Simulation summary

trigonal Ni₃AgIn₆ (P3m1, No. 156), biaxially strained by -2.4% in the (11-20) plane
functional: PBEsol
electronic DOS in a window of about ±0.2 eV centered on the Fermi energy: 0.264 states/eV per atom
average in-plane stress (tensile positive): -4.779 GPa

tetragonal BaAl₂ZrO₆ (P4/mmm, No. 123)
functional: PBE
volume: 10.8 Å^3/atom

fcc Ti
functional: SCAN
electronic DOS in a window of about ±0.2 eV centered on the Fermi energy: 1.581 states/eV per atom
average Fermi velocity: 3.482 10⁵ m/s

monoclinic SnGe₃S₄ (Pm, No. 6)
functional: rVV10
calculated lowest direct band-gap energy E_dir: 1.209 eV
expt.: Ge0.75Sn0.25S (Pnma): smallest direct gap = 1.43 eV (nanostructure, diffuse reflectance)